silver subfluoride (Ag2F) in P-3m1, -1% uniaxial strain along [1-100] by DFT-PBEsol → minimum optical phonon frequency ω_min at the Γ point (imaginary modes negative) 78.72 1/cm, total EPC strength λ 0.268, electronic MFP λ_e (T = 300 K) 17.22 nm
MgZnO2 in P-6m2 by DFT-PBE → conduction-band effective mass 0.25 m0
ordered Cd0.5Zn0.5Se in #115, at 6 GPa by PET-OMat-S (machine-learned potential) → isotropic average of the lattice thermal conductivity tensor at room temperature 4.644 W m⁻¹ K⁻¹, phonon thermal conductivity perpendicular to the c-axis at room temperature 4.838 W m⁻¹ K⁻¹, lattice thermal conductivity κ_L along c at room temperature 4.255 W m⁻¹ K⁻¹, mean κ_lat of the monoisotopic crystal at room temperature 4.725 W m⁻¹ K⁻¹
β-molybdenum diboride by DFT-PBE → DOS within ~0.2 eV of E_F 0.311 states/eV per atom
ordered SnTe0.5Se0.5 in #123 by DFT-HSE06 (remark: doubtful: it includes the strain energy of another functional's geometry) → E_mix (ref. SnTe and SnSe, both Fm-3m) 14.90 meV atom⁻¹
ZrTiN in #129 by DFT-PBE (remark: doubtful: it includes the strain energy of another functional's geometry) → formation enthalpy -1.17 eV atom⁻¹
InN (indium(III) nitride) in #216 by HSEsol → theoretical VBM–CBM gap 0.47 eV; vs experiment: band gap 0.61 eV (zincblende, direct)
trigonal trimagnesium diarsenide by DFT-HSE06 → theoretical E_g (direct) 1.697 eV; vs experiment: Mg3As2 (cubic, Ia-3): band gap 2.6 eV
GaAl2N3 in #139, +1% uniaxial strain along [100] by HSE06@PBE → theoretical E_g (direct) 4.615 eV; vs experiment: GaAl2N3 (alloy, P63mc): band gap 4.87 eV (film, optical transmittance and reflectance)
Ba3MgS4 in #221 by DFT-PBE → formation enthalpy -1.74 eV atom⁻¹
cubic ruthenium diselenide, at 1.5 GPa by DFT-PBEsol → bulk elastic modulus 169 GPa
antifluorite disodium selenide by PBEsol on HSE06 bands+SOC → directionally averaged electron mobility at room temperature 106.9 cm²/Vs
Au2S in Pn-3m, at 1 GPa by DFT-r2SCAN → unit cell dimension a 5.255 Å, density 9.751 g/cm^3, average nearest-neighbor distance ⟨d_NN⟩ 2.275 Å, minimum distance from S to its nearest neighbors 2.275 Å, first-shell S bond distance (max.) 2.275 Å, relative change in volume ΔV/V_0 -1.209 %; vs experiment: Au2S (Pn-3m) at ambient pressure: a = 5.021 Å (diffraction); Au2S (cubic, Pn-3m) at ambient pressure: density 11 g/cm³ (298 K)
CuPt-ordered In0.5Ga0.5P by DFT-PBEsol → elastic constant C33 148.9 GPa, elastic constant C44 35.60 GPa, ν (Hill average) 0.269, Vickers hardness (empirical model) 6.035 GPa, v_L (polycrystal) 5.301 km s⁻¹, isotropic aggregate V_S 2.978 km s⁻¹
NaI in Fm-3m by DFT-PBEsol → bulk elastic modulus 17 GPa; vs experiment: bulk modulus 16.1 GPa (295 K, average of room-temperature measurements in Landolt-Börnstein)
Mg2Ni3N in R-3m by SevenNet-0 (machine-learned potential) → formation enthalpy 0.07 eV atom⁻¹